{"formula": "normal spinel MgAl2O4", "xc": "PET-OMat-S (machine-learned potential)", "bulk elastic modulus [GPa]": 180, "experiment": "bulk modulus = 196 GPa (spinel, from measured single-crystal elastic constants)"}
{"formula": "CuAu-ordered GaAlN2", "sg": "P-4m2", "xc": "PBEsol", "bulk elastic modulus [GPa]": 194}
{"formula": "Sc3PtAu2", "sg": "P-3m1", "xc": "PBEsol", "bulk elastic modulus [GPa]": 128}
{"formula": "zhangpeishanite (BaFCl)", "xc": "PET-OMAD-S (machine-learned potential)", "bulk elastic modulus [GPa]": 45, "experiment": "bulk modulus = 44 GPa (single crystal, 298 K, ultrasonic pulse echo and Brillouin scattering)"}
{"formula": "ordered Cs0.5Rb0.5I", "sg": "P4/mmm", "xc": "PBEsol", "bulk elastic modulus [GPa]": 10}
{"formula": "ordered InP0.75As0.25", "sg": "R3m", "xc": "PET-OMAD-S (machine-learned potential)", "bulk elastic modulus [GPa]": 62}
{"formula": "TaNbCN", "sg": "P3m1", "xc": "PBEsol", "bulk elastic modulus [GPa]": 230}
{"formula": "alpha-alane (AlH3)", "case": "(0001)-plane biaxial strain: +0.75%", "xc": "PBEsol", "bulk elastic modulus [GPa]": 35, "experiment": "AlH3 (R-3c): bulk modulus = 40 GPa (synchrotron powder XRD under pressure)"}
{"formula": "InGaBN3", "sg": "Imm2", "xc": "PBEsol", "bulk elastic modulus [GPa]": 206}
{"formula": "InPd2Sb", "sg": "P-6m2", "xc": "PET-MAD-S 1.6 (machine-learned potential)", "bulk elastic modulus [GPa]": 101}
{"formula": "ordered Sn0.5Si0.5C", "sg": "P-4m2", "xc": "PET-OMAD-S (machine-learned potential)", "bulk elastic modulus [GPa]": 170}
{"formula": "hcp Sc", "xc": "PBEsol", "bulk elastic modulus [GPa]": 58, "experiment": "bulk modulus = 56.6 GPa (CRC Handbook value)"}